Computed values

BaHfO<sub>6</sub>Ti<sub>2</sub> in P4/mmm | MACE-MPA-0 (machine-learned potential) (remark: without LO-TO splitting) | top zone-centre optical mode 777 cm-1
Li3In in Pm-3m | PBE (remark: without LO-TO splitting) | top zone-centre optical mode 356 cm-1
GeC (germanium carbide) in P3m1 | PBEsol (remark: without LO-TO splitting) | top zone-centre optical mode 769 cm-1
CuFe<sub>8</sub>Ni<sub>3</sub> in P-3m1 | SevenNet-0 (machine-learned potential) (remark: without LO-TO splitting) | top zone-centre optical mode 293 cm-1
CdNaSb in Pnma, under biaxial strain of +1.6% in the (001) plane, other dimensions fixed | PBEsol (remark: without LO-TO splitting) | top zone-centre optical mode 148 cm-1
rhombohedral aluminum carbide, (11-20)-plane biaxial strain: +3.6% | SevenNet-l3i5 (machine-learned potential) (remark: without LO-TO splitting) | top zone-centre optical mode 737 cm-1; vs expt.: Al4C3 (R-3m): highest zone-centre phonon 864 cm⁻¹ (the highest of six Raman-active modes, at room temperature, by Raman spectroscopy, on a powder)
CaS (calcium sulfide) in P6<sub>3</sub>/mmc | PBE (remark: without LO-TO splitting) | top zone-centre optical mode 252 cm-1; vs expt.: CaS (Fm-3m): highest zone-centre phonon 232 cm⁻¹ (infrared spectroscopy)
C<sub>2</sub>SiTi in R3m, -1% axial strain in the [0001] direction | PET-OMat-S (machine-learned potential) (remark: without LO-TO splitting) | top zone-centre optical mode 742 cm-1
GaN<sub>6</sub>Sc<sub>5</sub> in C2/m | PET-OMat-S (machine-learned potential) (remark: without LO-TO splitting) | top zone-centre optical mode 649 cm-1
Ca2TiSnO6 in I4/m, on the lattice of Pb2TiSnO6 | PBEsol (remark: without LO-TO splitting) | top zone-centre optical mode 720 cm-1
sphalerite (zinc sulphide), -1% axial strain in the [111] direction | PBEsol (remark: without LO-TO splitting) | top zone-centre optical mode 284 cm-1; vs expt.: unstrained ZnS (F-43m): highest zone-centre phonon 277 cm⁻¹ (Raman scattering at room temperature)
WMoSe4 in P-6m2 | r2SCAN+D3(BJ)-ATM (remark: without LO-TO splitting) | top zone-centre optical mode 355 cm-1
WO<sub>3</sub> (tungsten(VI) oxide) in Pm-3m, under biaxial strain of +3% in the (001) plane, other dimensions fixed | PBEsol (remark: without LO-TO splitting) | top zone-centre optical mode 556 cm-1
F<sub>6</sub>FeLiTl<sub>2</sub> in P-3m1 | PBE+U (remark: without LO-TO splitting) | top zone-centre optical mode 577 cm-1
Pb5STe4 in I4/mmm | GFN1-xTB (tight binding) (remark: without LO-TO splitting) | top zone-centre optical mode 263 cm-1
ordered Zr<sub>0.5</sub>Ti<sub>0.5</sub> in Pm-3m, P = 10 GPa | PBE (remark: without LO-TO splitting) | top zone-centre optical mode 223 cm-1
AsBeNa in F-43m | PET-MAD-S 1.6 (machine-learned potential) (remark: without LO-TO splitting) | top zone-centre optical mode 435 cm-1
In3AlSbAs3 in P3m1 | PBEsol (remark: without LO-TO splitting) | top zone-centre optical mode 298 cm-1
rock-salt TiN in Fm-3m | PBEsol (remark: without LO-TO splitting) | top zone-centre optical mode 535 cm-1
B11 AgZr, (100)-plane biaxial strain: -0.5% | EAM (force field) (remark: without LO-TO splitting) | top zone-centre optical mode 192 cm-1
Ba<sub>3</sub>O<sub>9</sub>Sn<sub>2</sub>Zr in P4/mmm | PBE (remark: without LO-TO splitting) | top zone-centre optical mode 683 cm-1
AlGa<sub>2</sub>In<sub>3</sub>P<sub>6</sub> in P3m1 | PET-OMat-S+D3(BJ) (machine-learned potential) (remark: without LO-TO splitting) | top zone-centre optical mode 438 cm-1
AuZr2 in I4/mmm | LDA (remark: without LO-TO splitting) | top zone-centre optical mode 215 cm-1
GaN<sub>3</sub>ScY in P3m1 | PBEsol (remark: without LO-TO splitting) | top zone-centre optical mode 612 cm-1
LuTaO<sub>4</sub> (lutetium tantalate) in I4<sub>1</sub>/amd | PBEsol (remark: without LO-TO splitting) | top zone-centre optical mode 937 cm-1
SrCd2P2 in P-3m1 | PBE (remark: without LO-TO splitting) | top zone-centre optical mode 245 cm-1
CdCl2 in R-3m, +1.5% uniaxial strain along [1-100] | PET-OMat-S+D3(BJ) (machine-learned potential) (remark: without LO-TO splitting) | top zone-centre optical mode 221 cm-1
hexagonal-diamond germanium in P6<sub>3</sub>/mmc | GFN1-xTB (tight binding) (remark: without LO-TO splitting) | top zone-centre optical mode 232 cm-1; vs expt.: highest zone-centre phonon 299 cm⁻¹ (4-layer polytype, powder, Raman)
Sc2O3 in P-3m1 | MACE-MPA-0 (machine-learned potential) (remark: without LO-TO splitting) | top zone-centre optical mode 532 cm-1; vs expt.: Sc2O3 (Ia-3): highest zone-centre phonon 669 cm⁻¹ (powder, Raman)
Cd<sub>5</sub>HgS<sub>3</sub>Te<sub>3</sub> in P3m1 | PET-MAD-S 1.6 (machine-learned potential) (remark: without LO-TO splitting) | top zone-centre optical mode 273 cm-1
Ba<sub>4</sub>O<sub>15</sub>SnZr<sub>5</sub> in Cmmm | MACE-MPA-0 (machine-learned potential) (remark: without LO-TO splitting) | top zone-centre optical mode 750 cm-1
ordered GaTe<sub>0.5</sub>Se<sub>0.5</sub>, 2D form, isotropic in-plane strain of +2% | MACE-MPA-0 (machine-learned potential) (remark: without LO-TO splitting) | top zone-centre optical mode 253 cm-1